UPb (space group Pm-3m) was studied in HSE, where its E_form equals -0.14 eV/atom. In experiments on UPb (phase not stated), the formation enthalpy is -37.6 kJ/mol, or -0.195 eV/atom (298 K).

Within r²SCAN, hexagonal Ga3Y5 (space group P63/mcm) is found to have an E_form of -0.60 eV/atom.

Within r²SCAN+rVV10, rhombohedral FeTi3Te6 (space group R-3) is found to have an E_form of -0.63 eV/atom.

Within r²SCAN, orthorhombic Ge4SPoTe2 (space group Fmm2) is found to have an atomic volume of 27.2 A^3/atom.

orthorhombic GaIn3P2Sb2 (space group Amm2) was studied in MACE-MPA-0 (machine-learned potential), where its softest optical mode frequency at q = 0 (negative if unstable) equals 40.61 1/cm.

Within DFT-LDA, orthorhombic Zn2PbO3 (space group Immm) is found to have an E_form of -1.55 eV/atom.

cubic Pb3GeO5 (space group P-43m) was studied in DFT-LDA, where its calculated band gap equals 1.50 eV.

Within GGA-PBEsol, tetragonal Sc4As2PSe (space group P4/mmm) is found to have an average DOS within approximately ±0.2 eV of the Fermi level of 0.221 states/eV per atom, a polycrystalline shear modulus in the Voigt-Reuss-Hill approximation of 62.63 GPa, a VRH-averaged elastic modulus E of 154.6 GPa, a C11 of 223.7 GPa, a C12 of 33.80 GPa and a C13 of 33.70 GPa.

tetragonal PtPd2V3 (space group P4/mmm) (+2.4% axial strain in the [110] direction) was studied in PET-OMat-S (machine-learned potential), where its strain energy per atom equals 3.729 meV/atom and its axial stress under uniaxial loading (tensile positive) equals 3.524 GPa.

Within MACE-MPA-0 (machine-learned potential), Co5Cu2Ag7 (space group P4/mmm) is found to have an E_form of 0.38 eV/atom.

cubic Pd7Ge (space group Fm-3m) was studied in PET-OMat-S (machine-learned potential), where its K_0 equals 160 GPa.

orthorhombic PbSr3H2 (space group Cmcm) (lattice fixed to that of Ca3PbH2) was studied in HISS, where its θ_D from the mean sound velocity equals 253.4 K.

Within v2-sregTM, CuSn2 (space group Fm-3m) (on the lattice of IrSn2) (remark: doubtful) is found to have an average DOS within approximately ±0.2 eV of the Fermi level of 0.460 states/eV per atom and an avg. Fermi velocity v_F of 11.17 10⁵ m/s.

Within rVV10, C8H18N2O4 (space group C2/m) (at 2 GPa) is found to have an atomic volume of 7.4 A^3/atom. When C8H18N2O4 (C2/m) at ambient pressure is measured, the volume is 8.38 Å³/atom (298 K, diffraction).

Ag3Cu3Pt (space group Cmcm) was studied in EAM (force field), where its atomic volume equals 14.3 A^3/atom.

Within GGA-PBEsol, monoclinic SnAu6Sr2 (space group C2/m) is found to have an atomic volume of 22.2 A^3/atom.

orthorhombic ZnNiCoO4 (space group Imma) (at a pressure of 10 GPa) was studied in GGA-PBEsol, where its average DOS within approximately ±0.4 eV of the Fermi level equals 0.328 states/eV per atom, its spin polarization near E_F equals 69.66 % and its maximum atom-resolved spin moment equals 0.778 μ_B.

orthorhombic Ni6TiHf3 (space group Amm2) was studied in DFT-LDA, where its average DOS within approximately ±0.2 eV of the Fermi level equals 0.630 states/eV per atom.

monoclinic Cu2SiS3 ((001) plane strained biaxially by +1.5%) was studied in r²SCAN, where its atomic volume equals 17.8 A^3/atom.

hexagonal Ga3CuNiPdY3 (space group P-6) (lattice fixed to that of Y3PdNiCuAl3) was studied in SevenNet-0 (machine-learned potential), where its C44 equals 16.99 GPa, its VRH Poisson's ratio equals 0.417, its longitudinal sound speed in the polycrystalline material equals 3.844 km/s, its transverse elastic wave velocity in the polycrystal equals 1.447 km/s and its θ_D from the mean sound velocity equals 182.1 K.

orthorhombic W2SSe3 (space group Pmm2) was studied in rVV10, where its calculated lowest direct band-gap energy E_dir equals 1.036 eV.

trigonal TiSn2S6 (space group P-31m) was studied in r²SCAN+rVV10, where its electron effective mass m* equals 0.54 m_e.

tetragonal RhIrGe4 (space group P4/mmm) (lattice fixed to that of IrRhSn4) was studied in rMGGAC, where its average DOS within approximately ±0.2 eV of the Fermi level equals 0.454 states/eV per atom.

Within TPSS, trigonal Pd2MgSrSi2 (space group P-3m1) is found to have an average DOS within approximately ±0.2 eV of the Fermi level of 0.413 states/eV per atom.

monoclinic Ga3Cu2Mg2 (space group C2/m) was studied in GGA-PBEsol, where its atomic volume equals 16.0 A^3/atom.

orthorhombic FeTe (space group Cmcm) was studied in GGA-PBEsol, where its E_form equals 0.03 eV/atom.

Within r²SCAN, orthorhombic Na2BrI (space group Imma) is found to have a K_0 of 19 GPa.

trigonal Mn2CaSb2 (space group P-3m1) ((0001) plane strained biaxially by +3%) was studied in LDA (VWN) (remark: not the ground state), where its net magnetization equals 1.18 μB/atom.

monoclinic AuSrO2 (space group C2/m) (under uniaxial strain of -1.5% in the [010] direction, other dimensions fixed) was studied in r²SCAN0, where its calculated lowest direct band-gap energy E_dir equals 4.002 eV.

Within rev-vdW-DF2, trigonal W2Se3Te (space group P3m1) is found to have an atomic volume of 21.7 A^3/atom.

Within TPSS, hexagonal AlAuV4Ge2 (space group P-6m2) is found to have an average DOS within approximately ±0.2 eV of the Fermi level of 1.032 states/eV per atom.

Within MACE-MPA-0 (machine-learned potential), tetragonal AlCoCr (space group I4mm) (remark: doubtful: it relaxed to a cell whose proportions differ from the given one's by over 8%) is found to have an atomic volume of 11.8 A^3/atom.